Simulation summary

Compound; Space group; Case; Method; Remark; Result; expt.
BGaP₂; P4̄m2, tetragonal; pressure: 2 GPa; DFT-r2SCAN; -; "unit-cell parameter a 3.468 Å; unit cell dimension c 5.120 Å; theoretical density 3.843 g/cm³; average nearest-neighbor distance 2.101 Å; distance from phosphorus to the closest atom in its first coordination shell 2.041 Å; maximum first-shell P–neighbour separation r_max 2.281 Å"; -
NScZr; P3m1, trigonal; -; PET-OMAD-S (machine-learned potential); -; lowest zone-center optical phonon frequency (negative if imaginary) 191.2 cm⁻¹; -
TeZn; P3̄m1, trigonal; -; PET-OMAD-S+D3(BJ) (machine-learned potential); -; "Tr(κ_L)/3 at 300 K 4.735 W/(m·K); κ_L (⊥ c, 300 K) 6.410 W/(m·K); lattice thermal conductivity in the c direction at 300 K 1.385 W/(m·K); lattice thermal conductivity (κ_xx + κ_yy + κ_zz)/3 at 300 K with one isotope per element 4.826 W/(m·K)"; "TeZn (F-43m): thermal conductivity = 18 W/(m K) (300 K), thermal conductivity = 0.18 W/(cm K), or 18 W/(m K) (300 K, lattice part); TeZn (cubic, F-43m): thermal conductivity = 0.18 W/(cm K) (300 K)"
AgBaPdZn; R3m, rhombohedral; -; DFT-PBEsol; -; B_0 51 GPa; -
Cu₄LiNb; F4̄3m, cubic; -; DFT-r2SCAN; -; "N(E) within ~0.2 eV of E_F 0.650 states/eV per atom; Drude ħω_p (rms average over x, y and z) 3.136 eV; ⟨ρλ⟩ (orientational average) 14.30 10⁻¹⁶ Ω m²"; -
Ir₂Pt; Immm, orthorhombic; -; PET-OMAD-S (machine-learned potential); -; volume 14.3 Å^3/atom; -
Si₂VW; P6̄m2, hexagonal; -; DFT-PBEsol; -; volume 13.8 Å^3/atom; -
In2Ga2TeS5; Cm; -; rVV10; -; "orientationally averaged effective hole mass (harmonic average) 0.527 mₑ; G_Hill 17.62 GPa; Young's modulus (Voigt–Reuss–Hill average) 45.34 GPa; ω_max(Γ) of the simulation cell 358.4 cm⁻¹; enthalpy of mixing ΔH_mix from the Cmc21 end members InGaTe₃ and InGaS₃ 12.44 meV per atom; Poisson's ratio (Hill) 0.286"; -
AgK₂O₂Rb; I4/mmm, tetragonal; -; PET-OMat-S (machine-learned potential); -; "elastic stiffness coefficient c44 0.45 GPa; Poisson's ratio (Hill) 0.409; longitudinal wave velocity of the polycrystalline aggregate 3.178 km/s; transverse wave speed c_T in a polycrystalline solid 1.247 km/s; Θ_D (elastic) 145.6 K"; -
CaO₆Sb₂Sn; R3, rhombohedral; -; WC; -; calculated band-gap energy 3.10 eV; -
Al₃As₂GaP₂; Pmm2, orthorhombic; pressure: 4.5 GPa; PET-MAD-S 1.6 (machine-learned potential); -; "Tr(κ_L)/3 at 300 K 41.14 W/(m·K); lattice thermal conductivity (κ_xx + κ_yy + κ_zz)/3 at 300 K with one isotope per element 41.62 W/(m·K)"; -
InCu2Sn4; R-3m; +2% biaxial strain in the (11-20) plane; DFT-r2SCAN; -; lowest zone-center optical phonon frequency (negative if imaginary) 49.85 cm⁻¹; -
AlAsGa₃Sb₃; Cm, monoclinic; -; HSE12; -; calculated band-gap energy 0.74 eV; -
As₂BaCa; P6̄m2, hexagonal; -; DFT-HSE06; without LO-TO splitting; highest Γ-point phonon frequency 230 cm⁻¹; -
AcBrS; P4/nmm, tetragonal; -; DFT-r2SCAN; -; static ε_r 12.0; -
Pt₄Ru; I4/m, tetragonal; -; DFT-PBEsol; -; lowest zone-center optical phonon frequency (negative if imaginary) 115.0 cm⁻¹; -